First-principles data

Ni | PBEsol | mean atomic volume: 10.4 A^3/atom; vs experimental value: volume 10.94 Å³/atom (diffraction)
TaOTe [Cmmm] | PBE | mean atomic volume: 18.8 A^3/atom
La2PtO4 [I4/mmm], under 2 GPa | revPBE | mean atomic volume: 15.3 A^3/atom
SrCd3F8 [Pm-3m] | PET-OMat-S (machine-learned potential) | mean atomic volume: 14.5 A^3/atom
wurtzite GaAs [P63mc] | GFN1-xTB (tight binding) | mean atomic volume: 24.1 A^3/atom; vs experimental value: GaAs (F-43m): volume 22.59 Å³/atom (diffraction)
BaCaHf2O6 [Pmm2], under 2 GPa | PBEsol | mean atomic volume: 14.0 A^3/atom
Sr3SiSe [P3m1], under 4 GPa | PBEsol | mean atomic volume: 29.2 A^3/atom
TaVS5 [Pm] | PBEsol | mean atomic volume: 20.0 A^3/atom
InB5N5P [P3m1] | LDA | mean atomic volume: 10.3 A^3/atom
Sn2CSi [P3m1], under uniaxial strain of -1.2% in the [0001] direction | PET-OMat-S (machine-learned potential) | mean atomic volume: 21.9 A^3/atom
Mg3Sb2 [Pn-3m] | SevenNet-l3i5 (machine-learned potential) | mean atomic volume: 29.9 A^3/atom; vs experimental value: Mg3Sb2 (P-3m1): volume 26.18 Å³/atom (diffraction)
ordered WS1.5Te0.5 [P3m1] | PBE+D3(BJ) | mean atomic volume: 18.9 A^3/atom
SrPbZr2O6 [Pmm2] | LDA | mean atomic volume: 13.9 A^3/atom
ordered In0.4Al0.6As [R3m] | PET-OMAD-S+D3(BJ) (machine-learned potential) | mean atomic volume: 24.2 A^3/atom
ordered SnS0.5Se1.5 [C2/m] | SevenNet-0+D3(BJ) (machine-learned potential) | mean atomic volume: 24.2 A^3/atom
ordered Mg1.5Cd1.5P2 [P-42m] | PET-OMat-S (machine-learned potential) | mean atomic volume: 23.1 A^3/atom
rock-salt AgCl [Fm-3m] | r2SCAN+D4 | mean atomic volume: 21.0 A^3/atom; vs experimental value: volume 21.33 Å³/atom (diffraction)
VWCN [R3m], under uniaxial strain of -1% in the [0001] direction | PW91 | mean atomic volume: 9.9 A^3/atom
B1 TiC | rSCAN | mean atomic volume: 10.1 A^3/atom; vs experimental value: volume 10.13 Å³/atom (diffraction)
SiC7 [P-6m2] | GFN1-xTB (tight binding) | mean atomic volume: 10.2 A^3/atom
TbInAs [P-6m2] | PBEsol | mean atomic volume: 23.9 A^3/atom
Sn2Mo2S7Se [P3m1], under uniaxial strain of +0.5% in the [11-20] direction | LDA | mean atomic volume: 19.1 A^3/atom
La2NiZnSb4 [P-4m2] | PBEsol | mean atomic volume: 24.0 A^3/atom
ZrMo3S8 [Pmm2], (010) plane strained biaxially by -1.2% | PBE+D3(BJ) | mean atomic volume: 17.7 A^3/atom